{"compound": "InGa₂PSb₂", "space_group": "Imm2, orthorhombic", "method": "GGA-PBEsol", "lattice constant a [Å]": 4.245, "lattice constant b [Å]": 4.281, "lattice constant c [Å]": 18.10}
{"compound": "KLiTe", "space_group": "P4/nmm, tetragonal", "system": "(001) biaxial strain, ε_∥ = -1%", "method": "GGA-PBE", "lattice constant a [Å]": 4.795, "lattice constant c [Å]": 7.856, "lab value": "unstrained KLiTe (P4/nmm): a = 4.839, c = 7.717 Å (diffraction)"}